| Formula | Space group | Case | experimental value | Functional | Remark | Result |
|---|---|---|---|---|---|---|
| beta-Si3N4 | P63/m | Zr on Si's site | - | HSE06 hybrid DFT | - | full width at half maximum of the emission band at room temperature for hole capture at charge -1 0.68 eV |
| gas-phase electron-impact dissociative ionization e + MoF(NH₂) → Mo(NH₂)⁺ + F + 2e | - | - | - | CCSD(T)//ωB97X-D3(BJ) | not checked against measurements | reaction threshold energy from thermochemistry at 0 K 12.34 eV |
| Pca2_1 HfO₂ (011) slab in vacuum (8 cation layers) | - | polar axis c, with 1 × (O replaced by 2 Cl) on each face per 37 Å² cell | - | one-shot HSE06 on r2SCAN+rVV10 orbitals and geometries | this method missed its lab check; it may have no barrier to the lower form; only metastable; the k-mesh can miss a band edge | ionisation energy I from bulk E_v at the surface with positive bound charge 8.80 eV; ionisation energy from the bulk band edge (polarisation's negative face) 10.19 eV |
| wurtzite GaN with Sc on 50% of the cation sites | - | stress-free, one quasi-random Ga24Sc24N48 cell | - | DFT (PBEsol) | not checked against measurements | low-frequency dielectric constant for E ⊥ c, clamped cell 11.73; static dielectric constant along c at fixed strain 16.47 |
| clean TiN(100) | - | bis(ethylcyclopentadienyl)ruthenium adsorbed, 1.16 nm² cell | - | transition-state theory on optB88-vdW//r2SCAN+rVV10 | not checked against measurements; its electronic state is in doubt | Arrhenius activation energy for molecular desorption (250 °C) 1.01 eV; lg(k_des/s⁻¹), molecular desorption, T = 150 °C 5.8; lg(k_des/s⁻¹), molecular desorption, T = 250 °C 8.2; lg(k_des/s⁻¹), molecular desorption, T = 350 °C 9.7; lg(k_des/s⁻¹), molecular desorption, T = 450 °C 10.8 |
| wurtzite AlN with Y on 33.3% of the cation sites | - | (0001) film at -3% biaxial strain, one quasi-random Al32Y16N48 cell | - | r2SCAN+rVV10 | this method missed its lab check | square of the thickness-mode electromechanical coupling factor k_t 5.6 % |
| MoN | Pnma | dissolved Co, rich limits set by the pure elements or spontaneous vacancies, ignoring other compounds | - | optB86b-vdW on r2SCAN geometries | not checked against measurements; the perfect host can distort, which makes this less sure; this route is in doubt | Q_int (equilibrium, Mo-rich, from the most stable site) 5.14 eV; Q_int (equilibrium, N-rich, from the most stable site) 6.21 eV |
| (Al, F) co-doped anatase TiO₂ (2 Al_Ti + 2 F_O in 8 f.u.) | - | lowest arrangement found, stress-free, space group P2221, the ideal anatase cell's axes a ≤ b | - | PBEsol on r2SCAN+rVV10 geometries | not checked against measurements | average oxygen Born charge along a -2.96 e; average Born effective charge of O along the b axis -2.96 e; average Born effective charge of O along the c axis -2.28 e; average fluorine Born charge along a -1.25 e; average Born effective charge of F along the b axis -1.25 e; average Born effective charge of F along the c axis -1.81 e |
| a single Rh adatom on bare InP(110) | - | including any reaction with the surface | - | rev-vdW-DF2 | the same calculation in r2SCAN+rVV10 missed its lab check; it reacts with the surface, and a lower structure may well be missing | E_bind vs. free atom (> 0 if bound) 4.67 eV |
| Ge-alloyed polar Pca2₁ ZrO₂ with Ge on 9.38% of cation sites | - | stress-free, one quasi-random Zr29Ge3O64 cell, single domain, axis 1 the long one and 3 along the polarization as counted from fluorite | - | DFT-LDA | not checked against measurements; uncertain, as one strain is very soft | d33 -3.9 pm/V; d31 -0.9 pm/V; d32 -3.9 pm/V; d15 -4.6 pm/V; d24 21.4 pm/V |
| amorphous SiO₂ surface carrying 4.1 × 10¹⁴ OH/cm² | - | band of the symmetric C-H stretch of CH3 bonded to C (mixed with the antisymmetric C-H stretch of CH3 bonded to N; one mode per cell) at the reacting site after the step O-H* + O-Hf(NEtMe)3* → (O)2Hf(NEtMe)2* + HNEtMe (earlier: Hf(NEtMe)4 binds at O-H and loses NEtMe as HNEtMe), 1.5 nm² cell | - | rev-vdW-DF2 | not checked against measurements; one small patch, and a learned potential made the glass; the product may have lower forms | infrared intensity per cell for polarization perpendicular to the surface 2.8 km/mol |
| amorphous InGaZnO₄ quenched at 270 K/ps | - | O atom (bonded to 1 In, 1 Ga and 1 Zn; 3.13 Å from the defect) at an O vacancy (charge +2; the missing O was bonded to 2 In and 2 Zn; nearest metals Zn at 1.6 Å, Zn at 1.9 Å, In at 2.5 Å, In at 2.6 Å and Ga at 3.0 Å) | - | LAK on r2SCAN geometries | such values missed their lab check; a learned potential made the glass; includes a lasting rearrangement of the glass | ¹⁷O quadrupolar coupling constant C_Q 5.29 MHz |
| a single Si adatom on bare β-Mo2N(001) | - | - | - | transition-state theory on r2SCAN+rVV10 with rev-vdW-DF2's prefactor | this method missed its lab check on barriers; the slab's magnetism may be an artefact | rate constant k_hop(25 °C) per path, easiest direction 1.5e-14 s⁻¹; rate constant k_hop(100 °C) per path, easiest direction 3.5e-09 s⁻¹; rate constant k_hop(250 °C) per path, easiest direction 0.0045 s⁻¹; rate constant k_hop(400 °C) per path, easiest direction 11 s⁻¹ |
| wurtzite-type Al₀.₇₅Sc₀.₂₅N with boron substituted on 8.33% of the cation sites | - | (0001) film at +2% biaxial strain, one quasi-random Al32Sc12B4N48 cell, uniform polarization reversal through the layered hexagonal structure | - | DFT-LDA | not checked against measurements | polarisation switching barrier 102.1 meV per formula unit; energy offset of the reversed-polarization state from the starting state, without dopant migration 3.6 meV per formula unit |
| copper at the Σ3 (111)[11̄0] symmetric tilt grain boundary in fcc rhodium | - | substituting for Rh on the boundary plane, one solute atom per 0.75 nm² | - | r2SCAN meta-GGA | this method missed its lab check | solute segregation energy, referenced to a substitutional site in bulk Rh (negative values favour segregation) -0.11 eV |
| single Xe atom on pristine freestanding graphene | - | in its physisorption well | - | r2SCAN+rVV10 | - | out-of-plane distance from the sheet's midplane 3.62 Å; net Bader charge of xenon 0.01 e; minimum interatomic distance d_min between guest xenon and the sheet's carbon 3.86 Å; maximal single-atom displacement in the host sheet 0.03 Å; net spin magnetisation 0.00 μ_B |
| the reaction Ta((CH3)3CN)(N(CH3)2)3(NH3)* → Ta((CH3)3CN)(N(CH3)2)3(NH2)* + H* on N-terminated ε-TaN(10-11) | - | - | - | rev-vdW-DF2 | this method puts whole depositions too far uphill | ΔE of reaction with adsorbates at infinite separation -1.74 eV |
| NiSbSe | P213 | - | a = 6.09 Å | r2SCAN meta-GGA | - | unit-cell parameter a 6.101 Å |
| the gas-phase dissociative electron attachment e⁻ + MoO(Me-amd) → MoO⁻ + Me-amd | - | Me-amd: N,N'-dimethylacetamidinato | - | PBE0-D3(BJ)//ωB97X-D3(BJ) | not checked against measurements; a ground state's spin is unsure | reaction threshold energy from thermochemistry at 0 K 3.56 eV |
| the first transition state in the aqueous cleavage of the Si-O bond of Si(OH)2F-OSi(OH)3 (a cluster model of SiO2) by OH⁻ | - | 6 further explicit waters, etchant at 1 mol/L, associative path; at this point: Si-O forms and H transfer | - | ωB97M-V/SMD//B3LYP-D4 | - | Wiberg bond index of the Si–O bond to the leaving group 0.68; partial charge on the central Si from IAO population analysis 1.91 e; q_IAO(leaving O) -1.04 e; Si-O Wiberg bond order (forming bond) 0.42 |
| gas-phase dissociative electron attachment e⁻ + BMe2Br → BMe2⁻ + Br | - | - | - | PBE0-D3(BJ)//ωB97X-D3(BJ) | not checked against measurements | reaction threshold energy from thermochemistry at 0 K 4.62 eV |
| interstitial H in amorphous In-Ga-Zn oxide (In:Ga:Zn = 3:2:1) | - | mean over O sites bonded to 2 Ga + 1 Zn | - | r2SCAN meta-GGA | a learned potential made the glass; not checked against measurements | E − ⟨E⟩ over O sites at q = +1 0.11 eV |
| initially bare (101̄0) surface of wurtzite ZnO, with 6.0 nm⁻² O each replaced by 2 Br | - | reaction O(surface) + Br2(g) → 2 Br(surface) + 1/2 O2(g), 1.34 nm² cell | - | r2SCAN+rVV10 | not checked against measurements | average reaction energy from zero to this coverage -0.84 eV |
| Pca2_1 ZrO₂ (110) slab in vacuum (4 cation layers) | - | polar axis c, bare | - | one-shot HSE06 on r2SCAN+rVV10 orbitals and geometries | not checked against measurements; the k-mesh can miss a band edge | EA (bulk band edge, mean of both faces) 1.27 eV |